Computed values

Q: What does HSE06@PBE give for Al2NbO8Ta (Cm) (+1.2% biaxial strain in the (010) plane)?
A: The calculated smallest direct gap is 5.904 eV.

Q: What does SevenNet-l3i5 (machine-learned potential) give for InGaZnO4 (R3m) (+2.4% biaxial strain in the (0001) plane) (remark: without LO-TO splitting)?
A: The highest zone-center phonon frequency is 599 cm-1.

Task: estimate the GGA-PBEsol result for ordered Ge1.5Si1.5N4 (Pm) (-1.5% biaxial strain in the (001) plane) (remark: doubtful).
Answer: hole mass (harmonic mean over directions) 7.769 m_e

Task: estimate the rev-vdW-DF2 result for tetradymite-type Sb2SeTe2 (R-3m).
Answer: lattice constant a 4.228 Å, lattice constant c 29.88 Å, density 6.222 g/cm³ and mean distance to the nearest neighbour 3.011 Å
Experiment gives it a = 4.188, c = 29.937 Å (302 K, diffraction).

Q: What does GGA-PBEsol give for As3Ga3In2P2 (Cm) (+1% biaxial strain in the (010) plane)?
A: The lattice constant a is 13.57 Å, the lattice constant b is 4.033 Å, the lattice constant c is 10.05 Å, the density is 5.026 g/cm³, the mean distance to the nearest neighbour is 2.447 Å and the shortest distance from In to its first shell of neighbours is 2.541 Å.

Q: What does EAM (force field) give for Pd2Pt (I4/mmm) (remark: without LO-TO splitting)?
A: The highest zone-center phonon frequency is 191 cm-1.

Task: estimate the PBE+D3(BJ) result for VOF3 (P21/c) (-0.75% biaxial strain in the (010) plane).
Answer: volume 13.8 Å³/atom
In the lab, unstrained VOF3 (P21/c) shows a volume of 13.02 Å³/atom (183 K, diffraction).

Task: estimate the r2SCAN+D3(BJ) result for BiSbTe (P3m1) (remark: doubtful: it includes the strain energy of another functional's geometry).
Answer: formation energy -0.09 eV/atom

Q: What does RPBE give for LaLiO6Ti2 (I-42m) (at 3 GPa) (remark: doubtful)?
A: The hole mass (harmonic mean over directions) is 2.377 m_e.

Q: What does LAK give for Se3W (P6/mmm)?
A: The density of states within about 0.4 eV of the Fermi level is 0.665 states/eV per atom.

Q: What does PBE+D3(BJ) give for S2Se2SnZr (Pm) (+1.2% biaxial strain in the (100) plane)?
A: The longest distance from Se to its first shell of neighbours is 2.795 Å.

Task: estimate the r²SCAN result for As5In6P (P3m1) (-1.2% biaxial strain in the (0001) plane).
Answer: strain normal to the (0001) plane 0.711 %

Task: estimate the GGA-PBE result for ZrSnO4 (Pc).
Answer: hole mass (harmonic mean over directions) 2.566 m_e

Q: What does r²SCAN give for GaIn2Se3 (Immm)?
A: The formation energy is -0.49 eV/atom.

Task: estimate the GGA-PBE result for MgSSeZn (R3m) (remark: doubtful; without LO-TO splitting).
Answer: highest zone-center phonon frequency 327 cm-1

Q: What does GGA-PBE give for ordered Cd0.5Zn0.5Te (Pmc2_1)?
A: The elastic Debye temperature is 181.8 K.

Task: estimate the HSE03 result for InSbSe2Te (R3m) (on the lattice of BiSbSe2Te).
Answer: calculated smallest direct gap 1.201 eV

Task: estimate the HSEsol result for rutile GeO2 (P42/mnm).
Answer: calculated band gap 3.46 eV
In experiments on it, the band gap is 4.68 eV (rutile, 10 K, optical absorption).

Q: What does PET-OMat-S (machine-learned potential) give for Au2CuSn3 (Cm)?
A: The formation energy is -0.15 eV/atom.

Q: What does GGA-PBE give for Mo3NbW2 (C2/m)?
A: The density of states within about 0.2 eV of the Fermi level is 0.478 states/eV per atom.

Q: What does PET-OMat-S (machine-learned potential) give for AlMoCo2 (Cmmm)?
A: The shear modulus (Hill average) is 61.56 GPa, the Young's modulus (Hill average) is 167.5 GPa, the Poisson's ratio (Hill average) is 0.360, the longitudinal speed of sound in a polycrystal is 5.947 km/s, the transverse speed of sound in a polycrystal is 2.778 km/s and the elastic Debye temperature is 400.9 K.

Task: estimate the LDA (VWN) result for GaMg4Sb (R-3m).
Answer: density of states within about 0.2 eV of the Fermi level 0.190 states/eV per atom

Task: estimate the rSCAN result for a sheet of ordered Hf0.5Zr0.5Se2 (+3% biaxial strain in its plane) (remark: doubtful).
Answer: mean electron effective mass 0.39 m_e

Q: What does DFT-LDA give for BiFe2O6Sc (R3)?
A: The net magnetic moment is 0.59 μB/atom.

Task: estimate the r²SCAN result for Ag5LiF6 (P-3m1) (remark: doubtful: it includes the strain energy of another functional's geometry).
Answer: formation energy -1.48 eV/atom

Q: What does DFT-LDA give for BiO6Sn2Ta (Pmm2)?
A: The calculated smallest direct gap is 1.588 eV.

Q: What does GGA-PBEsol give for Al12MoTa2W (Pmmm) (+3% shear strain between [001] and [010]) (remark: doubtful)?
A: The density of states within about 0.4 eV of the Fermi level is 0.374 states/eV per atom.

Q: What does GGA-PBE give for beta-P2W?
A: The calculated band gap is 0.00 eV.
In the lab, it shows a band gap of 0 eV (a metal, no gap).

Q: What does DFT-LDA give for ScSbO4 (Cmmm) (+1.8% shear strain between [001] and [010])?
A: The mean electron effective mass is 0.32 m_e.

Task: estimate the revPBE result for L12 InPt3 (+1.6% biaxial strain in the (111) plane, other dimensions held).
Answer: density of states at the Fermi level 0.826 states/eV per atom and mean Fermi velocity 3.797 10⁵ m/s

Q: What does rVV10 give for IrSe4Ti (P2/m)?
A: The formation energy is -0.62 eV/atom.

Q: What does MACE-MPA-0 (machine-learned potential) give for Al2GaN4Sc (Cm) (+0.8% biaxial strain in the (010) plane)?
A: The volume is 12.0 Å³/atom.